{"compound": "NiZr2Se4", "space_group": "#8", "method": "HSE06", "computed minimum direct band gap [eV]": 0.45, "computed Eg (with SOC) [eV]": 0.34, "computed smallest direct gap including spin–orbit coupling (SOC) [eV]": 0.40}
{"compound": "C14H18N2O", "space_group": "#2", "method": "HSE06", "computed minimum direct band gap [eV]": 3.72, "computed Eg (with SOC) [eV]": 3.70}
{"compound": "Rb3Ho(PO4)2", "space_group": "#164", "method": "HSE06", "remark": "4f levels left out", "computed minimum direct band gap [eV]": 6.70}
{"compound": "La3CoInS7", "space_group": "#173", "method": "HSE06", "computed minimum direct band gap [eV]": 2.18}
{"compound": "CsRbGeSeS2", "space_group": "#12", "method": "HSE06", "computed minimum direct band gap [eV]": 3.19, "computed Eg (with SOC) [eV]": 3.06}
{"compound": "RbNiSbF6", "space_group": "P3", "method": "r2SCAN+U", "computed minimum direct band gap [eV]": 4.32, "computed Eg (with SOC) [eV]": 4.26}
{"compound": "Li2Sr4Si4ON8", "space_group": "#128", "method": "r2SCAN", "computed minimum direct band gap [eV]": 2.87}
{"compound": "C8H6Cl2LiN2O5", "space_group": "P-1", "method": "HSE06", "computed minimum direct band gap [eV]": 1.26, "computed Eg (with SOC) [eV]": 1.25}
{"compound": "Ba2Zn2P2O", "space_group": "C2/m", "method": "HSE06", "computed minimum direct band gap [eV]": 1.71, "computed Eg (with SOC) [eV]": 1.61}
{"compound": "HTB-FeF3", "method": "HSE06", "computed minimum direct band gap [eV]": 5.05}
{"compound": "GdPoI", "space_group": "Pmmn", "method": "HSE06", "computed minimum direct band gap [eV]": 1.73}
{"compound": "LiTlNbF6", "space_group": "#163", "method": "HSE06", "computed minimum direct band gap [eV]": 2.40}
{"compound": "K3BiNi2O6", "space_group": "C2/m", "method": "HSE06", "computed minimum direct band gap [eV]": 2.84, "computed Eg (with SOC) [eV]": 2.84}
{"compound": "HfSnS3", "space_group": "#62", "method": "HSE06", "computed minimum direct band gap [eV]": 1.67, "computed Eg (with SOC) [eV]": 1.67, "computed smallest direct gap including spin–orbit coupling (SOC) [eV]": 1.67}
{"compound": "AgMnSe2", "space_group": "#6", "method": "HSE06", "computed minimum direct band gap [eV]": 1.06}
{"compound": "rock-salt BaSe", "space_group": "#225", "method": "GW (G0W0 from r2SCAN)", "computed minimum direct band gap [eV]": 3.80, "spectral weight of the quasiparticle peak at the VBM": 0.78, "Z(CBM)": 0.82, "computed Eg (with SOC) [eV]": 3.45, "computed smallest direct gap including spin–orbit coupling (SOC) [eV]": 3.65, "measured": "smallest direct gap 3.66 eV (NaCl type, single crystal, 2 K, direct gap at X point), band gap 3.58 eV"}
{"compound": "Pb2EuI6", "space_group": "#166", "method": "HSE06", "computed minimum direct band gap [eV]": 2.21}
{"compound": "KBiO2", "space_group": "C2/c", "method": "HSE06", "computed minimum direct band gap [eV]": 2.72, "computed Eg (with SOC) [eV]": 2.69, "computed smallest direct gap including spin–orbit coupling (SOC) [eV]": 2.69}
{"compound": "KLuTe2", "space_group": "#194", "method": "r2SCAN+rVV10", "computed minimum direct band gap [eV]": 2.53, "computed Eg (with SOC) [eV]": 1.32}
{"compound": "Li6NBr3", "space_group": "P21/c", "method": "HSE06", "computed minimum direct band gap [eV]": 3.48, "computed Eg (with SOC) [eV]": 3.48}
{"compound": "K2SnCl4", "space_group": "Cmmm", "method": "HSE06", "computed minimum direct band gap [eV]": 4.12, "computed Eg (with SOC) [eV]": 3.66, "computed smallest direct gap including spin–orbit coupling (SOC) [eV]": 4.08}
{"compound": "Mg3V2O8", "space_group": "#64", "method": "GW (G0W0 from r2SCAN)", "computed minimum direct band gap [eV]": 5.87, "spectral weight of the quasiparticle peak at the VBM": 0.75, "Z(CBM)": 0.75, "measured": "optical gap 3.85 eV (fundamental absorption boundary, optical absorption)"}
{"compound": "Sr3Al2P4", "space_group": "#15", "method": "HSE06", "computed minimum direct band gap [eV]": 1.97, "computed Eg (with SOC) [eV]": 1.97}
{"compound": "C12H14Cl2N2O8", "space_group": "#2", "method": "r2SCAN+rVV10", "computed minimum direct band gap [eV]": 3.60}
{"compound": "KYMgS3", "space_group": "#11", "method": "HSE06", "computed minimum direct band gap [eV]": 3.75, "computed Eg (with SOC) [eV]": 3.75}
{"compound": "ZnBr2", "space_group": "#142", "method": "HSE06", "computed minimum direct band gap [eV]": 4.52, "computed Eg (with SOC) [eV]": 4.34, "computed smallest direct gap including spin–orbit coupling (SOC) [eV]": 4.34}
{"compound": "RaGd2PtO5", "space_group": "P4/mbm", "method": "HSE06", "computed minimum direct band gap [eV]": 4.12, "computed Eg (with SOC) [eV]": 3.92}
{"compound": "CaMgVF6", "space_group": "#163", "method": "HSE06", "computed minimum direct band gap [eV]": 3.89}
{"compound": "CsLa(NH2)4", "space_group": "#9", "method": "HSE06", "computed minimum direct band gap [eV]": 4.10, "computed Eg (with SOC) [eV]": 3.96}
{"compound": "RbCdHfF7", "space_group": "Cmcm", "method": "HSE06", "computed minimum direct band gap [eV]": 7.44, "computed Eg (with SOC) [eV]": 7.44, "computed smallest direct gap including spin–orbit coupling (SOC) [eV]": 7.44}
{"compound": "alpha-KrF2", "method": "HSE06", "computed minimum direct band gap [eV]": 5.14, "computed Eg (with SOC) [eV]": 4.79, "computed smallest direct gap including spin–orbit coupling (SOC) [eV]": 5.02}
{"compound": "MgV2(PO4)2(OH)2", "space_group": "P-1", "method": "r2SCAN+U", "computed minimum direct band gap [eV]": 1.63}